formula  space group  system  theory  remark  result  experiment
NiSe  P4_2/mmc, tetragonal  -1.5% uniaxial strain along [001]  LDA  doubtful: the average over energy may be far from the value at the Fermi level itself, and can even change the other way  density of electronic states g(E) within roughly 0.2 eV on either side of the Fermi level 0.609 states/eV per atom  -
Nb4AlSiC2  Pm, monoclinic  at 20 GPa  PBEsol  -  density of electronic states g(E) within roughly 0.2 eV on either side of the Fermi level 0.369 states/eV per atom  -
TiHfCN  R3m, rhombohedral  -  r2SCAN  -  density of electronic states g(E) within roughly 0.2 eV on either side of the Fermi level 0.292 states/eV per atom; average band velocity magnitude at EF 6.741 10⁵ m/s  -
YZrTaV  Pmm2, orthorhombic  -  PBE  -  density of electronic states g(E) within roughly 0.2 eV on either side of the Fermi level 1.098 states/eV per atom; average band velocity magnitude at EF 2.830 10⁵ m/s  -
CsGe  Cmcm  -  TPSS  -  density of electronic states g(E) within roughly 0.2 eV on either side of the Fermi level 0.617 states/eV per atom  -
gray tin (Sn)  -  -0.75% biaxial strain in the (001) plane  PBEsol+SOC  -  density of electronic states g(E) within roughly 0.2 eV on either side of the Fermi level 0.079 states/eV per atom  -
rock-salt FeO  -  started as I4/mmm  r2SCAN  -  density of electronic states g(E) within roughly 0.2 eV on either side of the Fermi level 0.637 states/eV per atom; spin polarization near the Fermi level -99.64 %; maximum atom-resolved spin moment 3.684 μB; ΔE relative to the B1 phase 0.00 meV per atom  ordered moment 4.03 μB (for Fe, for the composition Fe₀.₉₉O, at 8 K, by neutron diffraction, on a powder)
Pt3Cu  Pmmm  -  SCAN  -  density of electronic states g(E) within roughly 0.2 eV on either side of the Fermi level 1.268 states/eV per atom; average band velocity magnitude at EF 2.915 10⁵ m/s  -
Heusler LiAg2Sn  Fm-3m  -  PBE+D3(BJ)  -  density of electronic states g(E) within roughly 0.2 eV on either side of the Fermi level 0.223 states/eV per atom; average band velocity magnitude at EF 12.46 10⁵ m/s  -
Re  P6_3/mmc, hexagonal  +3% uniaxial strain along [0001], other dimensions held  r2SCAN  -  density of electronic states g(E) within roughly 0.2 eV on either side of the Fermi level 0.675 states/eV per atom; average band velocity magnitude at EF 5.800 10⁵ m/s; energy difference ΔE with respect to the unstrained lattice 27.79 meV per atom; applied uniaxial stress (σ > 0 for tension) 19.45 GPa  -
ZrN  P6_3/mmc, hexagonal  +1% uniaxial strain along [0001]  AM05  -  density of electronic states g(E) within roughly 0.2 eV on either side of the Fermi level 0.276 states/eV per atom  -
NbTiMoN3  Amm2, orthorhombic  +1.6% biaxial strain in the (001) plane, other dimensions held  PBEsol  -  density of electronic states g(E) within roughly 0.2 eV on either side of the Fermi level 0.115 states/eV per atom; energy difference ΔE with respect to the unstrained lattice 12.75 meV per atom; avg. in-plane stress (+ = tension) 12.96 GPa  -
Ti3Ir3GeSi2  P-62m  at 12 GPa  PBE  -  density of electronic states g(E) within roughly 0.2 eV on either side of the Fermi level 0.656 states/eV per atom  -
TiCrC2  P4/mmm  -  r2SCAN+rVV10  doubtful  density of electronic states g(E) within roughly 0.2 eV on either side of the Fermi level 0.646 states/eV per atom; average band velocity magnitude at EF 3.537 10⁵ m/s  -
Ga3AlN3P  Cm  -3% uniaxial strain along [001]  PBEsol  -  density of electronic states g(E) within roughly 0.2 eV on either side of the Fermi level 0.012 states/eV per atom; energy difference ΔE with respect to the unstrained lattice 7.519 meV per atom; applied uniaxial stress (σ > 0 for tension) -6.037 GPa  -
Ni6GaSi  P4/mmm, tetragonal  +2% uniaxial strain along [110], other dimensions held  r2SCAN  -  density of electronic states g(E) within roughly 0.2 eV on either side of the Fermi level 0.907 states/eV per atom  -